CuRbSb2Se4 in Cmcm, #63 by r2SCAN+rVV10 -> calculated band gap 0.1 eV
Li2La3O10B3 in Cm, #8 by HSE -> calculated band gap 5.9 eV
Al2SrO4 in Pc, #7 by HSE -> calculated band gap 5.6 eV; vs measured: Al2SrO4 (P21): optical gap 6.5 eV (onset of fundamental absorption in VUV spectra)
LaRe2Si2 in I4/mmm by r²SCAN -> calculated band gap 0.0 eV
BeH3BO4 in P1, #1 by r2SCAN+rVV10 -> calculated band gap 7.0 eV
BaHfB2O6 in R-3c, #167 by r²SCAN -> calculated band gap 5.4 eV
Mg4KSb3 in R-3m, #166 by HSE -> calculated band gap 1.2 eV
La2OSeF2 in R-3m, #166 by HSE -> calculated band gap 3.7 eV
GaZn2CuPo4 in Pmn21, #31 by r²SCAN -> calculated band gap 0.0 eV
Gd2Sr5Se4S4 in Cmmm, #65 by GGA-PBE -> calculated band gap 1.4 eV
Bi2SrO6 in P63/mcm, #193 by r²SCAN -> calculated band gap 1.6 eV; vs measured: Bi2SrO6 (P-31m): optical gap 2.0 eV (diffuse reflectance)
KTeO2F in Cm, #8 by r²SCAN -> calculated band gap 3.3 eV